germanium monosulfide, sheet by LDA → computed widest gap in the density of states around E<sub>F</sub> 2.463 eV, computed energy of the lowest unoccupied state relative to the highest occupied state 2.463 eV
Pd<sub>2</sub>SrSi<sub>2</sub> (I4/mmm), (100) slab, film thickness 10.7 Å by AM05 (remark: doubtful: it includes the strain energy of another functional's geometry) → surface energy γ 1.19 J/m2
anti-bixbyite magnesium nitride by LDA (remark: doubtful: it includes the strain energy of another functional's geometry) → formation energy from the elements -0.89 eV/atom [experiment: formation enthalpy -461 kJ/mol (cubic)]
InZr<sub>4</sub>N<sub>3</sub> (P6<sub>3</sub>/mmc), V<sub>Zr</sub><sup>0</sup> defect (3-fold site), 48 atoms per supercell, pure elements as reference by GGA-PBEsol → ΔE<sub>f</sub> 3.51 eV
Pd<sub>4</sub>Co<sub>2</sub>Fe<sub>2</sub>AsP<sub>3</sub> (Fmm2) by OFR2 → electronic density of states near the Fermi level (within about 0.4 eV) 0.638 states/eV per atom
Ga<sub>2</sub>Ti<sub>6</sub>C (P-62m) by SOGGA11 → electronic density of states near the Fermi level (within about 0.4 eV) 0.893 states/eV per atom
lithium fluorosulfonate (C2/m) by HISS → computed widest gap in the density of states around E<sub>F</sub> 9.329 eV, computed energy of the lowest unoccupied state relative to the highest occupied state 9.329 eV
HfTi2AlN (Cmcm), (110) surface, 6.0 Å film by HSE (remark: doubtful: it includes the strain energy of another functional's geometry) → surface energy γ 2.46 J/m2
ilmenite-type ZnTiO3 (R-3), (10-11) surface, 8.4 Å film by HISS → computed E<sub>gap</sub> 5.33 eV [experiment: bulk ZnTiO3 (R-3): band gap 3.06 eV]
Al<sub>3</sub>Ga<sub>2</sub>P<sub>5</sub> (R3m), (11-20) slab, film thickness 7.7 Å by GGA-PBEsol → surface energy γ 0.93 J/m2
Zr<sub>4</sub>NO (I4<sub>1</sub>md) by SevenNet-0 (machine-learned potential) → V/N 16.4 Å3/atom
Ti2GaC (R-3m), neutral Ti-on-Ga antisite, 28-atom cell by r²SCAN → electronic density of states near the Fermi level (within about 0.4 eV) 0.534 states/eV per atom
IrRbTe<sub>2</sub> (R-3m) by HSE → computed E<sub>g</sub>^dir 1.654 eV, reciprocal of the direction-averaged inverse hole effective mass 0.600 m₀
BiScO<sub>3</sub> (P2<sub>1</sub>/c), (001) slab, film thickness 11.3 Å by r2SCAN+rVV10 → computed E<sub>gap</sub> 3.32 eV
double perovskite calcium orthotellurate, P<sub>O</sub> defect (site 2 of 3), 1/24 substitution by r²SCAN → total magnetization of the cell 1 Bohr magnetons, max. atomic spin moment m<sub>s</sub> 0.454 Bohr magnetons
cinnabar-type mercury selenide, Ge<sub>Hg</sub> defect, 1/12 substitution by r²SCAN (remark: doubtful: it includes the strain energy of another functional's geometry) → substitutional energy 0.72 eV
bismuth selenoiodide (P2<sub>1</sub>/m), sheet, 2-layer-thick film by rVV10 → electron affinity χ 4.83 eV [experiment: BiSeI (Pnma): electron affinity 4.1 eV (film, UPS ionisation energy minus the measured optical gap)]
Ba5Bi2O2 (C2/m), (010) surface, 8.3 Å film by r²SCAN → VBM depth below vacuum 2.35 eV
InAu<sub>8</sub> (C2/m) by GGA-PBEsol → lowest ω<sub>opt</sub>(Γ) (< 0 if imaginary) 54.38 cm⁻¹
niobium gallium carbide MAX phase by BEEF-vdW → computed E<sub>gap</sub> 0.00 eV
CuAu<sub>3</sub> (Pm-3m), (311) slab, film thickness 6.0 Å by WC (remark: doubtful) → electronic density of states near the Fermi level (within about 0.2 eV) 0.350 states/eV per atom
Ni<sub>2</sub>ZrSc (Fm-3m), Sc<sub>Ni</sub><sup>0</sup> defect, 32 atoms per supercell, pure elements as reference by r²SCAN (remark: doubtful) → ΔE<sub>f</sub> 2.41 eV
Sn2SiSe3S (Cm) by RPA@r2SCAN → formation energy from the elements -0.45 eV/atom
cubic zirconium carbide, B<sub>C</sub> defect, 1/16 substitution by PET-OMat-S (machine-learned potential) → substitutional energy 1.19 eV